{"compound": "RuPt7", "space_group": "Fm-3m", "method": "r2SCAN", "formation enthalpy [eV/atom]": 0.03}
{"compound": "BaTi2O5", "space_group": "C2", "method": "HSE06", "calculated bandgap energy [eV]": 3.68, "measured": "optical gap 3.4 eV (roughly, at an unstated temperature, from the optical absorption edge, on a single crystal)"}
{"compound": "zinc-blende ZnS", "space_group": "F-43m", "system": "(100) surface, slab: large", "method": "learned potential, on a structure that it relaxed and DFT didn't", "ΔE_H* (MLFF energy and relaxation, not DFT-relaxed) [eV]": 1.51}
{"compound": "NbPO4", "space_group": "C2/c", "method": "r2SCAN", "formation enthalpy [eV/atom]": -2.27}